DFT results

cubic Mg$_{4}$BaTe$_{5}$ (P2$_{1}$3) | r²SCAN+rVV10 | bulk modulus 31 GPa
rhombohedral YLa$_{3}$TlNa$_{3}$Se$_{8}$ (R$\bar{3}$m) | r²SCAN+rVV10 | bulk modulus 40 GPa
triclinic TiNi$_{7}$Y$_{7}$LiF$_{40}$ (P1) | r²SCAN+U | bulk modulus 79 GPa
NiHf(BO3)2 (R-3) | r²SCAN+U | bulk modulus 174 GPa
InSn2Te2I (Cmcm) | r²SCAN+rVV10 | bulk modulus 24 GPa
Mg6ZrO8 (Fm-3m) | DFT (r2SCAN) | bulk modulus 137 GPa
rhombohedral AgCuPt$_{2}$ (R$\bar{3}$m) | DFT (r2SCAN) | bulk modulus 197 GPa
tetragonal Zr$_{2}$RbOTe$_{2}$ (P4/mmm) | r²SCAN+rVV10 | bulk modulus 50 GPa
CeRhPd6 (P4/mmm) | DFT (r2SCAN) | bulk modulus 166 GPa
HfZr3N2 (P-3m1) | DFT (r2SCAN) | bulk modulus 161 GPa
monoclinic GaZn$_{3}$Mg$_{8}$Se$_{12}$ (Cm) | DFT (r2SCAN) | bulk modulus 49 GPa
rhombohedral ordered In$_{1.5}$Ga$_{0.5}$O$_{3}$ (R3) | DFT (r2SCAN) | bulk modulus 186 GPa
cubic Ga$_{7}$Pd$_{16}$Zr$_{6}$ (Fm$\bar{3}$m) | DFT (r2SCAN) | bulk modulus 165 GPa
monoclinic MoCa$_{2}$O$_{5}$ (C2) | DFT (r2SCAN) | bulk modulus 80 GPa
CaTe3 (P4/mmm) | r²SCAN+rVV10 | bulk modulus 48 GPa
monoclinic Ga$_{3}$AsS$_{3}$ (Cm) | r²SCAN+rVV10 | bulk modulus 55 GPa
rhombohedral InPd$_{8}$B (R$\bar{3}$) | DFT (r2SCAN) | bulk modulus 168 GPa
monoclinic Ir$_{3}$LaB (Cm) | DFT (r2SCAN) | bulk modulus 217 GPa
monoclinic BiPb$_{2}$KSe$_{2}$S$_{2}$ (C2/m) | r²SCAN+rVV10 | bulk modulus 38 GPa
monoclinic Ti$_{2}$ClF$_{7}$ (C2/c) | DFT (r2SCAN) | bulk modulus 6 GPa
YCu2InO4 (P-3m1) | DFT (r2SCAN) | bulk modulus 132 GPa
triclinic Ti$_{5}$Cu$_{2}$O$_{11}$ (P$\bar{1}$) | DFT (r2SCAN) | bulk modulus 53 GPa
monoclinic Pd$_{4}$YLaBa$_{2}$ (Pm) | DFT (r2SCAN) | bulk modulus 48 GPa
SnGeO4 (Cmmm) | DFT (r2SCAN) | bulk modulus 230 GPa
PrTiO3 (Pnma) | DFT (r2SCAN) | bulk modulus 177 GPa
monoclinic ordered Na$_{0.5}$Li$_{1.5}$S (P2$_{1}$/m) | DFT (r2SCAN) | bulk modulus 41 GPa
tetragonal NiCaBN (P4/nmm) | DFT (r2SCAN) | bulk modulus 139 GPa
trigonal Ni$_{3}$Te$_{4}$ (P$\bar{3}$m1) | DFT (r2SCAN) | bulk modulus 49 GPa
inverse spinel zinc orthostannate (P4$_{1}$22) | DFT (r2SCAN) | bulk modulus 165 GPa [measured: Zn2SnO4 (inverse cubic spinel, Fd-3m): bulk modulus = 150 GPa (300 K, high-pressure synchrotron powder XRD)]
tetragonal TcTi$_{11}$Pb$_{12}$O$_{36}$ (P4mm) | DFT (r2SCAN) | bulk modulus 80 GPa
orthorhombic NiP (nickel monophosphide) (Pbca) | DFT (r2SCAN) | bulk modulus 163 GPa
orthorhombic V$_{2}$Th$_{2}$O$_{9}$ (Cmce) | r²SCAN+U | bulk modulus 112 GPa